Computed values

compound  symmetry  functional  energy of formation [eV per atom]  measured
MoTc2Ti  Fm-3m, no. 225  DFT-r2SCAN  -0.40  -
GaRu2Sc  Fm-3m, no. 225  DFT-r2SCAN  -0.46  -
Cs3InSb2  C2/m  r2SCAN+rVV10  -0.61  -
As2HLa2P3Si2  P2_1, no. 4  DFT-r2SCAN  -0.82  -
In4S3  Pnnm, no. 58  r2SCAN+rVV10  -0.58  -
In3Se4Ta  I-43m, no. 217  B3LYP  -0.71  -
Be2Ni3Zn  P4/mmm, no. 123  DFT-r2SCAN  -0.39  -
CaHf6TiCo6PtSb7As  R3m  DFT-r2SCAN  -0.79  -
ordered Zr0.5Ti0.5O2  C2/c, no. 15  r2SCAN+rVV10  -3.60  ZrTiO4 (alloy, Pbcn): formation enthalpy = -2024 kJ/mol (298.15 K, oxide-melt solution calorimetry)
CsHgZnF6  P42/mmc  DFT-r2SCAN  -2.07  -
AlB2Co2  I4/mmm, no. 139  DFT-r2SCAN  -0.20  -
Na3Pt2  R-3c, no. 167  DFT-r2SCAN  -0.23  -
As2CaGa2Si2  R-3m, no. 166  DFT-r2SCAN  -0.54  -
BeBr4Se4Zn5  P-42m, no. 111  HSEsol  -0.94  -
AlFe2Si3  P2_1/c, no. 14  DFT-r2SCAN  -0.19  -
ScCuSn  F-43m  DFT-HSE06  -0.60  -